According to DFT (PBEsol), In6GaAs7 (space group R3m) has a volume of 27.5 Å³ per atom. At the DFT (PBE) level, AlCu (space group P4/nmm) shows a volume of 13.9 Å³ per atom. Experimentally, AlCu (C2/m) has a volume of 14.03 Å³/atom (diffraction). According to MACE-MPA-0 (machine-learned potential), Pb3ZrTi2O9 (space group Pmm2) (uniaxially strained by +0.75% along [100]) (remark: doubtful: it relaxed to a cell whose proportions differ from the given one's by over 8%) has a volume of 14.8 Å³ per atom. According to GFN1-xTB (tight binding), Si3C5 (space group P-43m) (-0.75% biaxial strain parallel to (001)) has a volume of 9.6 Å³ per atom.